Crystal; Symmetry; System; Functional; Remark; Calculated band gap E_g [eV]; measured
HfSnGe2O8; #82; +1.6% [001] uniaxial strain; HSE06@PBE; -; 4.13; -
cubic strontium fluoride; -; -; GW (G0W0 from PBE); -; 9.94; -
Ge3Si3N8; C2; on the lattice of Zr3Si3N8; PBE; -; 1.12; -
zirconium disulfide (ZrS2); -; 2D sheet, fixed TiS2 cell; HSE06; -; 0.79; -
ZnSnO2; #6; -; HSE06@PBE; -; 1.48; -
CePd2Ge2; I4/mmm; at 8 GPa; revTPSS; -; 0.00; -
Cd2STe; #186; -; HSE06; -; 0.94; -
Te; Pm-3m; +4.5% shear strain between [110] and [001]; PBE; -; 0.00; unstrained Te (helical chains): band gap 0.33 eV
InAgO; #67; -; PBE; doubtful: it relaxed to a cell whose proportions differ from the given one's by over 8%; 0.00; -
Hf2ZrGeO8; #160; -; PBE; -; 2.00; -
C3Si; #115; -; HSE06@PBE; -; 2.25; -
KHgCO3F; #187; -; r2SCAN+rVV10; -; 0.60; -
PtCu; #65; at a pressure of 12 GPa; PBEsol; -; 0.00; -
cubic aluminum phosphide; -; -; HSE06@PBE; -; 2.31; band gap 2.43 eV (zincblende, 300 K, indirect)
MgSc2SiO6; #187; at a pressure of 3 GPa; PBE+rVV10L; -; 2.13; -
Sc3InN4; #166; -3% [0001] uniaxial strain; PBEsol; -; 0.60; -
lanthanum dititanate (La2Ti2O7); #36; -; HSE06; -; 4.45; La2Ti2O7 (monoclinic perovskite, P21): band gap 3.8 eV
AlB2N3; #36; at a pressure of 12 GPa; optB88-vdW; -; 4.38; -
lanthanum tantalate (LaTaO4); #115; fixed LuTaO4 cell; HSE06@PBE; -; 3.29; -
Pt3Zn3Sb2; #25; -; optB88-vdW; doubtful: it relaxed to a cell whose proportions differ from the given one's by over 8%; 0.00; -
CsCl-type cesium auride; -; +2% axial strain along [110] at fixed cross-section; PBE; -; 1.10; unstrained CsAu (Pm-3m): optical gap 2.5 eV (strong excitonic absorption threshold, weaker absorption at lower energies, optical absorption)
Ru5Co; P-3m1; -; r2SCAN; -; 0.00; -
Rb3Au3Sb2; #166; -2.25% [0001] uniaxial strain; PBE; -; 1.14; -
VWO5; Pmn21; -1.2% biaxial strain in the (001) plane; r2SCAN; -; 0.00; -
rock-salt SrTe; Fm-3m; -1.5% biaxial strain in the (001) plane; WC; -; 1.49; unstrained SrTe (Fm-3m): smallest direct gap 3.6 eV (optical spectroscopy)
Sc4Mn7Al; #164; -; SCAN; -; 0.00; -
HgZn3S2Se2; #8; +0.75% [100] uniaxial strain; r2SCAN; -; 0.89; -
InGaN2; #166; -; HSE06; -; 1.73; In0.5Ga0.5N (alloy, wurtzite, P63mc): band gap 1.75 eV (film, 295 K, optical absorption)
Ag2Nb8O21; #12; -; HSE06@PBE; -; 3.73; -
Pb4Te3Se; R3m; -; HSE06; -; 0.62; -
Y2CoAl8; #123; at a pressure of 5 GPa; rSCAN; -; 0.00; -
tetragonal NaNbO3; P4/mbm; +0.5% biaxial strain in the (100) plane; LDA; -; 1.52; unstrained NaNbO3 (Pbcm): band gap 3.4 eV (photoconductivity)